First-principles data

K2Ga3 (I4/mmm) was studied in DFT (r2SCAN), where its calculated band gap equals 0.55 eV. Within DFT (r2SCAN), the (010) surface of Sn2Ge3SeTe4 (Cm) (8.5 Å film) (remark: doubtful: the k-mesh, or the interpolation on it, may be too coarse) is found to have an ionization energy of 4.62 eV. Within SCAN, the (010) surface of TiSnO4 (Cmmm) (10.1 Å thick film) (remark: doubtful: it includes the strain energy of another functional's geometry) is found to have a surface energy of 1.05 J/m². Within revPBE, the (11-20) surface of CuPt-ordered InAs0.5Sb0.5 (9.1 Å thick film) is found to have an ionization energy of 4.65 eV. K2PtC2 (P-3m1) was studied in DFT (r2SCAN), where its calculated band gap equals 1.06 eV. Sn2Pb3Ge3Te2Se6 (Cm) was studied in rVV10, where its density equals 6.366 g/cm³, its mean distance to the nearest neighbour equals 2.766 Å, its lattice constant a equals 9.377 Å, its lattice constant b equals 8.491 Å, its lattice constant c equals 12.70 Å and its β of the conventional cell equals 111.2 °. Within r²SCAN+D3(BJ), a nanosheet of ordered Sb2Se1.5Te1.5 (C2/m) (2-layer slab) is found to have a cleavage energy of 0.32 J/m². Within DFT (PBEsol), B1 yttrium bismuthide is found to have a density of states within about 0.4 eV of the Fermi level of 0.160 states/eV per atom. The (010) surface of Cd2SnO4 (Pbam) (14.9 Å film) was studied in DFT (LDA), where its electron affinity equals 5.80 eV. Within DFT (r2SCAN), Mo4Se3Te5 (Cm) is found to have a calculated widest gap near the Fermi level of 0.757 eV and a calculated gap between filled and empty levels of 0.757 eV. Within PET-MAD-S 1.6 (machine-learned potential), WGeSi (Cmcm) (remark: without LO-TO splitting) is found to have a highest zone-center phonon of 373 cm⁻¹. A neutral Se vacancy (site 4 of 4) in Ta3NbSe8 (P-6m2) (36-atom cell, from the pure elements) was studied in DFT (LDA) (remark: doubtful: it includes the strain energy of another functional's geometry), where its formation energy equals 2.84 eV. Within DFT (PBEsol), NaLiAl2O4 (C2/m) is found to have a lattice constant a of 10.22 Å, a lattice constant b of 2.842 Å and a lattice constant c of 4.934 Å. A nanosheet of ScNbN2Br2 (Pmm2) (1L) was studied in DFT (LDA) (remark: doubtful), where its electron affinity equals 6.33 eV. Within DFT (r2SCAN), a neutral Hf-site vacancy in B1 hafnium carbide (simulation box of 32 atoms) is found to have a mean outward shift of the defect site's first shell of neighbours of 0.103 Å and a largest shift of a host atom of 0.103 Å. A (11-20) thin film of AgAl3 (approximately 10 Å thick, with Hg on the outermost Ag sites) was studied in DFT (PBEsol), where its work function equals 4.28 eV. Within PET-OMAD-S (machine-learned potential), the (11-20) surface of ordered Mg0.75Zn0.25O (R-3m) (4.5 Å thick film) is found to have a surface energy of 2.20 J/m². Within DFT (r2SCAN), ThCu2Si2 (I4/mmm) is found to have a density of states within about 0.2 eV of the Fermi level of 0.273 states/eV per atom. HfN (P63/mmc) was studied in DFT (PBEsol), where its volume equals 11.4 Å³ per atom. In the lab, HfN (Fm-3m) shows a volume of 11.53 Å³/atom (diffraction). MgZnCdO3 (Cm) was studied in DFT (LDA), where its density equals 5.436 g/cm³, its mean distance to the nearest neighbour equals 1.982 Å, its lattice constant a equals 17.42 Å, its lattice constant b equals 3.297 Å, its lattice constant c equals 5.320 Å and its β of the conventional cell equals 90.03 °. Within r²SCAN+SOC, a nanosheet of yttrium monobromide (YBr) (P-3m1) (3-layer slab) is found to have a density of states within about 0.2 eV of the Fermi level of 1.382 states/eV per atom. The (10-10) surface of TaNb2N3 (R32) (7.3 Å thick film) was studied in DFT (PBEsol), where its work function equals 4.16 eV. Within AM05, a neutral N-site vacancy (site 3 of 4) in InGaAl2N4 (Pm) (simulation box of 32 atoms) (remark: doubtful: the moment doesn't fit the electron count, so bands are partly filled on this k-mesh) is found to have a calculated widest gap near the Fermi level of 2.324 eV and a calculated gap between filled and empty levels of 0.000 eV. Within DFT (r2SCAN), the (110) surface of ZrTi2N2O (I4mm) (4.4 Å thick film) is found to have a surface energy of 1.27 J/m².